Calculations on the silver manganese titanium sulfide AgMnTiS$_{4}$ (No. 74) (+3% biaxial strain in the (001) plane, other dimensions held) with HSE06 hybrid DFT yield a largest single-site spin moment (m$_{max}$) of 4.094 μ_B.
With HSE06 hybrid DFT, we obtain for H4MnO2Cl2 (C2/m) (-1.5% uniaxial strain along [001]) (remark: not the ground state) a largest single-site spin moment (m$_{max}$) of 4.590 μ_B.
With LDA+U, we obtain for KGeVCl6 (C2) (spins 90° spiral) a largest single-site spin moment (m$_{max}$) of 1.795 μ_B.
With PBE+U, we obtain for Ba5V4NiO15 (Cmmm) a largest single-site spin moment (m$_{max}$) of 1.800 μ_B.
Calculations on the barium praseodymium ruthenium oxide Ba$_{2}$PrRuO$_{6}$ (No. 123) (+1.5% uniaxial strain along [100]) with HSE06 hybrid DFT yield a largest single-site spin moment (m$_{max}$) of 1.504 μ_B. In the lab, unstrained Ba2PrRuO6 (P21/c) shows an ordered moment of 2.2 μB (for Pr, give or take 0.1, at 7 K, by neutron diffraction).
Calculations on CoBaSeSO$_{8}$ (No. 8) (spins parallel) with PBE0 yield a largest single-site spin moment (m$_{max}$) of 2.738 μ_B.
With r2SCAN meta-GGA, we obtain for the cadmium molybdenum fluoride CdMoF$_{6}$ (No. 148) (+0.8% biaxial strain in the (0001) plane) a largest single-site spin moment (m$_{max}$) of 1.281 μ_B.
With rVV10, we obtain for C$_{12}$H$_{11}$Cl$_{3}$CoN$_{6}$ (No. 2) a largest single-site spin moment (m$_{max}$) of 2.348 μ_B.